Simulation summary

PBEsol run on As2 S2 Se1, 2D slab (remark: doubtful: it includes the strain energy of another functional's geometry) finished: E_mix (reference: As2S3 and As2Se3 sheets of the same type) = 7.837 meV per atom
PET-MAD-S 1.6 (machine-learned potential) run on rhombohedral F2 Lu1 Se2 Y1 (R-3m) (remark: without LO-TO splitting) finished: maximum zone-center phonon frequency (no LO-TO splitting) = 438 cm⁻¹
r2SCAN run on tetragonal Ge3 Mo5 (I4/mcm), arsenic atom occupying a germanium lattice site (next to 2 Ge and 8 Mo), 16.7% As-doped finished: D(E) averaged from about 0.4 eV below to about 0.4 eV above E_F = 0.666 states/eV per atom
Stillinger-Weber (force field) run on orthorhombic S2 Se1 Te1 Zn4 (Amm2) finished: volume = 22.9 Å³ per atom
PBE run on rhombohedral O2 Sn1 (R32) (remark: doubtful) finished: formation enthalpy = -1.28 eV atom⁻¹; vs observed: O2 Sn1 (P42/mnm): formation enthalpy -138.1 kcal/mol (291 K)
HSE06 run on orthorhombic Cd1 Cl3 K1 (010) (Pnma), t_film = 4.1 Å finished: electron affinity = 2.89 eV
HSE06 run on Hg2ZnTeS2 (Imm2), (100) surface, 8.6 Å film finished: electron affinity = 4.04 eV
HSEsol run on H4MnO2Cl2 (C2/m) (remark: not the ground state) finished: maximum local spin moment = 4.585 Bohr magnetons
PET-MAD-S 1.6 (machine-learned potential) run on Pt3Se2S4, sheet finished: formation enthalpy = -0.45 eV atom⁻¹
PBEsol run on trigonal Al1 C1 Ta1 Ti1 (P-3m1), zinc atom occupying an aluminum lattice site, 1 in every 8 substituted finished: D(E) averaged from about 0.4 eV below to about 0.4 eV above E_F = 0.338 states/eV per atom
PBEsol run on orthorhombic Al2 N1 P1 (Pmn21) (remark: doubtful: the gap is so narrow that the bands may be crossed or inverted) finished: calculated energy gap = 0.14 eV
PBEsol run on monoclinic Al5 Ga1 (C2/m) finished: smallest interatomic separation = 2.791 Å
PBEsol run on O4 Ti1 Zr1, film, in (100) orientation,, ca. 10 Å thick, outermost oxygen exchanged for sulfur finished: mean nearest-neighbour distance = 1.957 Å, out-of-plane distance between the outermost atoms = 10.67 Å, substituent–host NN distance in the slab = 2.457 Å
PBE run on rhombohedral S2 Se2 Te1 Zn5 (11-20) (R3m), t_film = 4.0 Å finished: calculated minimum direct band gap = 3.241 eV
PBE run on trigonal Hg1 N2 Si1 (11-20) (P3m1), t_film = 6.3 Å (remark: doubtful: the cells may differ in a second way, such as a distortion that only some of them made, so their differences needn't come from the stated change) finished: calculated minimum direct band gap = 1.849 eV
PBE run on monoclinic Al2 P1 Sb1 (Cm) finished: formation enthalpy = -0.35 eV atom⁻¹
PBEsol run on orthorhombic Be1 Mn1 V1 (010) (Ama2), t_film = 11.6 Å (remark: doubtful) finished: D(E) averaged from about 0.2 eV below to about 0.2 eV above E_F = 0.906 states/eV per atom
r2SCAN run on Ga1 P1 (110), t_film = 5.8 Å finished: calculated energy gap = 0.75 eV; vs observed: bulk Ga1 P1 (cubic, F-43m): band gap 2.26 eV (300 K)
PBE run on orthorhombic Nb1 W1 (100) (Cmmm), t_film = 8.1 Å finished: mean nearest-neighbour distance = 2.695 Å, slab thickness between the outermost nuclei = 6.362 Å, smallest interatomic separation = 2.637 Å
PBEsol run on tetragonal H2 K1 Rb1 (P4/mmm), sodium atom occupying a potassium lattice site, 1 in every 8 substituted finished: calculated largest energy gap near the Fermi level = 2.375 eV, calculated energy gap between occupied and unoccupied states = 2.375 eV
r2SCAN run on Pb3ZrHf2O9 (Amm2) finished: volume = 14.4 Å³ per atom
HSE06 run on half-Heusler ScPtSb (F-43m), gold atom occupying a platinum lattice site, 1 in every 8 substituted finished: calculated largest energy gap near the Fermi level = 0.746 eV, calculated energy gap between occupied and unoccupied states = 0.000 eV
PBE run on ZrTa5C6 (C2/m) finished: volume = 11.5 Å³ per atom
HSE06 run on rhombohedral CrBr3, 2D slab, 2-layer stack finished: calculated energy gap = 2.96 eV; vs observed: bulk CrBr3 (R-3): optical gap 1.48 eV (1.6 K, photoluminescence)
revTPSS run on tetragonal Hf1 Se1 Si1 (100) (P4/nmm), t_film = 7.2 Å (remark: doubtful: it includes the strain energy of another functional's geometry) finished: surface energy σ = 1.68 J/m²
PBEsol run on hexagonal H2 La1 Ni1 Sn1 (11-20) (P63/mmc), t_film = 8.9 Å (remark: doubtful: it includes the strain energy of another functional's geometry) finished: surface energy σ = 1.29 J/m²
SCAN run on Na2Li2Se3S (P3m1) (remark: doubtful: it includes the strain energy of another functional's geometry) finished: formation enthalpy = -0.97 eV atom⁻¹
r2SCAN run on rock-salt SrSe, neutral missing selenium atom, 32-atom cell, Se-rich growth conditions finished: formation enthalpy = 5.20 eV
mBJ run on Ba4Zr2HfTiO12 (I4mm), N substituting for O (site 5 of 5), 8.33% N finished: total spin moment per cell = 1 Bohr magnetons, maximum local spin moment = 0.552 Bohr magnetons
PBEsol run on tetragonal Co2 Sn1 Zn1 (110) (P4/mmm), t_film = 8.6 Å finished: magnetic moment per atom = 0.04 μB/atom
PBEsol run on TiPtCuAl3 (Amm2) finished: unit-cell edge length a = 3.896 Å, b-axis length = 3.687 Å, length of lattice vector c = 11.99 Å
PBE run on tetragonal Hf1 O4 Sn1 (110) (I41/amd), t_film = 9.6 Å finished: ionisation energy = 7.15 eV